Sr3CaSi8 [C222, no. 21]
functional: r2SCAN meta-GGA
atomic volume: 22.3 Å3/atom

zinc-blende InSb
functional: DFT-LDA
atomic volume: 33.8 Å3/atom
experiment: volume = 33.85 Å³/atom (diffraction)

Al5Sb2As3 [Cm, no. 8]
functional: DFT (PBEsol)
atomic volume: 25.3 Å3/atom

Ag2GaSn [P-6m2, no. 187]
functional: PET-OMAD-S (machine-learned potential)
atomic volume: 19.0 Å3/atom

HfSc5FeSb2 [Amm2, no. 38]
functional: DFT (PBEsol)
atomic volume: 20.8 Å3/atom

ZnHgS2 [Cm, no. 8]
functional: r2SCAN meta-GGA
atomic volume: 22.6 Å3/atom

InGa3P2As2 [P1, no. 1]
functional: PBE+D3(BJ)
atomic volume: 23.0 Å3/atom

SnSiGe4N8 [Pm, no. 6]
functional: DFT-LDA
atomic volume: 12.2 Å3/atom

FeB-type TiSi [Pnma]
functional: DFT (PBE)
atomic volume: 15.0 Å3/atom

Cs2RbTaO8 [I-42m, no. 121]
functional: DFT-LDA
atomic volume: 16.6 Å3/atom

AlIn5N2As3Sb [P1, no. 1]
functional: r2SCAN meta-GGA
atomic volume: 23.3 Å3/atom

B3 BeS
functional: r2SCAN meta-GGA
atomic volume: 14.4 Å3/atom

AgTlI2 [I4/mcm, no. 140]
functional: PET-OMAD-S (machine-learned potential)
atomic volume: 31.8 Å3/atom
experiment: volume = 33.30 Å³/atom (diffraction)

In2GaSb3 [P3m1, no. 156]
functional: DFT (PBEsol)
atomic volume: 32.4 Å3/atom

WMoO4 [Cmmm, no. 65]
functional: DFT (PBEsol)
atomic volume: 10.9 Å3/atom

NiSi2 [Fm-3m, no. 225]
functional: SevenNet-0 (machine-learned potential)
atomic volume: 13.4 Å3/atom
experiment: volume = 13.17 Å³/atom (diffraction)